Calculated properties

Compound  Symmetry  System  Functional  Result  expt.
1T-NiTe2  P-3m1  -  optB88-vdW  E_form -0.06 eV atom⁻¹  formation enthalpy -21 kcal/mol (298 K)
perovskite NaZnF₃  -  -3% biaxial strain in the (001) plane  GGA-PBEsol  volume per atom 11.4 Å3/atom  unstrained NaZnF3 (Pnma): volume 11.72 Å³/atom (293 K, diffraction)
NiPt  P4/mmm  on the lattice of NiFe  RPBE  calculated band gap 0.00 eV  unstrained Pt0.5Ni0.5 (alloy, disordered fcc, Fm-3m): band gap 0 eV (a metal, no gap)
TiNbO₄  P-4m2  at 3 GPa  MACE-MPA-0 (machine-learned potential)  volume per atom 10.5 Å3/atom  -